First-principles data

Compound; Space group; Case; Functional; Remark; Calculated smallest direct band-gap energy E_g,dir [eV]; lab value
elpasolite cesium sodium bismuth chloride; -; on the r2SCAN+rVV10 structure; DD-RSH-CAM with spin-orbit coupling; -; 5.64; -
Ruddlesden-Popper Zr2Ba3S7; #136; on the r2SCAN+rVV10 structure; HSE06; -; 1.65; band gap 1.28 eV (single crystal, 295 K, photoluminescence peak)
Ga3SmK3B12S12I; #182; on the r2SCAN structure; HSE06; 4f levels left out; 3.45; optical gap 2.35 eV (diffuse reflectance)
Ho2Ba3P4S16; #60; on the r2SCAN structure; r²SCAN0; 4f levels left out; 4.36; -
V4Ba2Te3O18; #15; on the r2SCAN structure; r²SCAN0; -; 5.21; -
Tl4PbTe3; I4/mcm; -; r²SCAN0; -; 1.22; band gap 0.19 eV (tetragonal, single crystal, ellipsometry / UV-vis diffuse reflectance)
Ca3ZrSi2O9; P21/c; -; revPBE; -; 4.67; -
Sr4V2O21Se6; #43; on the r2SCAN structure; GLLB-SC; -; 4.02; band gap 2.66 eV (powder, UV-vis diffuse reflectance)
V4Ag11KO16; #61; on the r2SCAN structure; HSE06 with spin-orbit coupling; -; 2.06; -
rock-salt barium selenide; #225; on the r2SCAN+rVV10 structure; CAM-B3LYP; -; 5.85; smallest direct gap 3.66 eV (NaCl type, single crystal, 2 K, direct gap at X point)
RbPb2Br5; I4/mcm; on the r2SCAN+rVV10 structure; LAK; -; 3.74; optical gap 3.51 eV (tetragonal layered, powder, optical absorption spectroscopy)
matlockite-type barium fluorochloride; #129; -; r²SCAN+rVV10; -; 5.86; -
ZnTmCsTe3; #63; on the r2SCAN+rVV10 structure; G0W0 from r²SCAN; 4f levels left out; 2.74; -
β-cadmium tellurite; #62; on the r2SCAN structure; B3LYP; -; 4.34; -
Tl3PS4 (thallium tetrathiophosphate); #62; on the r2SCAN+rVV10 structure; PBE0; -; 3.29; band gap 2.0 eV (from S K emission and absorption edges, error 0.2 eV, X-ray emission and absorption)
Fe2GeO4; Fd-3m; on the r2SCAN+U structure; B3LYP; -; 2.56; optical gap 2.3 eV (spinel, single crystal, approximate, optical absorption edge)